At the BEEF-vdW level, ScNi2InN (P4/mmm) shows a single-crystal elastic constant C33 of 315.2 GPa, a single-crystal elastic constant C44 of 34.23 GPa, a Poisson's ratio (Hill) of 0.325, an isotropic aggregate V_P of 5.280 km s⁻¹, a v_t (polycrystal) of 2.691 km s⁻¹ and a Debye temperature derived from elastic moduli of 371.6 K.

According to r²SCAN, ordered Hf0.5Ti0.5GeO4 (C2/m, no. 12) (on the lattice of HfSnGe2O8) has a Hill shear modulus of 120.8 GPa, a Young's modulus (Voigt–Reuss–Hill average) of 302.1 GPa, a Poisson's ratio (Hill) of 0.250, an isotropic aggregate V_P of 7.530 km s⁻¹ and a v_t (polycrystal) of 4.348 km s⁻¹.

At the HSE06 level, HfPbRh (Pnma, no. 62) (on the lattice of HfRhGe) shows a near-Fermi-level density of states (DOS, window half-width ≈ 0.4 eV) of 0.361 states/eV per atom.

At the SevenNet-0+D3(BJ) (machine-learned potential) level, NO5V (P4/nmm, no. 129) (remark: without LO-TO splitting) shows a highest Γ-point phonon frequency of 1047 cm⁻¹.

According to MACE-MPA-0 (machine-learned potential), Fe2GaTi (Fm-3m, no. 225) (-0.75% biaxial strain in the (001) plane) has a mean atomic volume of 12.4 Å³/atom. As measured, unstrained Fe2GaTi (Fm-3m) has a volume of 12.54 Å³/atom (diffraction).

According to RPA@r²SCAN, SnSe (Imm2) (remark: doubtful: it includes the strain energy of another functional's geometry) has a ΔE_f of -0.40 eV atom⁻¹. Measurements on SnSe (Pnma) find a formation enthalpy of -88.7 kJ/mol (298.15 K).

At the MS0 level, C26H16Te2 (P21/c, no. 14) shows a calculated E_g^dir of 2.292 eV.

According to HSE06, FePd3Pt5 (Imm2) (no spin) has a calculated band gap of 0.00 eV.

According to AM05, BaGa2HgPt (I-4m2, no. 119) has a near-Fermi-level density of states (DOS, window half-width ≈ 0.2 eV) of 0.609 states/eV per atom.

According to PBEsol, ordered Ta0.2Nb0.8N (R-3m, no. 166) has a near-Fermi-level density of states (DOS, window half-width ≈ 0.2 eV) of 0.459 states/eV per atom.

According to HSE06, ordered Cd0.4Hg0.6Se0.4Te0.2S0.4 (Pm, no. 6) (at 4.5 GPa) has a calculated band gap of 0.64 eV.

At the rev-vdW-DF2 level, BaPdZn3 (Pm-3m, no. 221) shows a near-Fermi-level density of states (DOS, window half-width ≈ 0.2 eV) of 0.582 states/eV per atom.

At the MACE-MPA-0+D3(BJ) (machine-learned potential) level, Ag4Ge2HgTe7 (Cc, no. 9) shows a ΔE_f of -0.01 eV atom⁻¹.

At the optB86b-vdW level, Pd6SbTa (P4/mmm, no. 123) shows a near-Fermi-level density of states (DOS, window half-width ≈ 0.2 eV) of 0.587 states/eV per atom.

According to LAK, AlCsS2 (R-3m, no. 166) has an effective mass of electrons of 0.47 m_e.

According to PET-OMat-S (machine-learned potential), BeCd3S4 (I-42m, no. 121) has a mean atomic volume of 22.6 Å³/atom.

According to r²SCAN, CoIn4Mn3 (P4/mmm, no. 123) has a mean atomic volume of 17.6 Å³/atom.

According to vdW-DF2, D024 TiPt3 (P63/mmc) (+3.38% shear strain between [0001] and [11-20]) has a near-Fermi-level density of states (DOS, window half-width ≈ 0.4 eV) of 0.617 states/eV per atom.

According to HSE06, YAgCuCd (F-43m) (remark: doubtful: it includes the strain energy of another functional's geometry) has a ΔE_f of -0.25 eV atom⁻¹.

At the LDA level, AlB2-type B2Nb (P6/mmm, no. 191) (+2.25% shear strain between [1-100] and [11-20]) shows a near-Fermi-level density of states (DOS, window half-width ≈ 0.2 eV) of 0.351 states/eV per atom and a mean carrier speed at the Fermi energy of 8.018 10⁵ m/s.

At the MS-B86bl level, Mn5Pt2PdNi2 (P4/mmm) (remark: doubtful: it includes the strain energy of another functional's geometry) shows a ΔE_f of -0.36 eV atom⁻¹.

At the HSE06 level, ordered GaP0.875Sb0.125 (I-42m, no. 121) (+1.6% biaxial strain in the (001) plane) shows an a of 5.629 angstrom, a length of lattice vector c of 21.84 angstrom, a theoretical density of 4.302 g/cc, a mean distance to the closest neighbouring atom of 2.396 angstrom, a minimum first-shell distance around Sb of 2.576 angstrom and a d_max from Sb to its first coordination shell of 2.576 angstrom.

At the PBEsol level, AsB3InP3 (Cm, no. 8) shows a mean atomic volume of 15.2 Å³/atom.

At the HSE06 level, Cs2InSb (P21/m) (+1% uniaxial strain along [010]) shows a d_max from In to its first coordination shell of 2.942 angstrom and a mean ε_trans of -0.235 %.

According to PBEsol+DMFT, MoN6W5 (P3m1, no. 156) (+2% biaxial strain in the (0001) plane) has a maximum long-time d-shell magnetic moment in the paramagnetic phase of 0.148 μ_B, a max. instantaneous d moment of 1.761 μ_B and a QP mass enhancement of 1.020.

According to mBEEF, Cl4MoOTl (C2, no. 5) has a maximum local spin moment of 0.870 μ_B.

According to r²SCAN, CNNb2Ta2 (P3m1, no. 156) has a mean atomic volume of 13.8 Å³/atom.

At the PET-MAD-S 1.6+D3(BJ) (machine-learned potential) level, C4F12O5Sb2 (C2/c, no. 15) shows a mean atomic volume of 13.7 Å³/atom. In the lab, C4F12O5Sb2 (C2/c) shows a volume of 14.76 Å³/atom (diffraction).

According to r²SCAN, Mo2Ru3IrCo2 (Pmm2) has a mean atomic volume of 13.3 Å³/atom.

According to N12, Br6C6 (P21/c, no. 14) (+0.75% biaxial strain in the (100) plane) has a hole conductivity effective mass (directional harmonic mean) of 2.538 m_e.

According to rVV10, CH6BF4N3 (R3m, no. 160) (at 1 GPa) has a calculated band gap of 5.48 eV. When CH6BF4N3 (R3m) at ambient pressure is measured, the optical gap is 6.42 eV (UV transmission cut-off edge).

At the r²SCAN level, O2Sc2Se (Immm, no. 71) shows an effective mass of electrons of 1.55 m_e.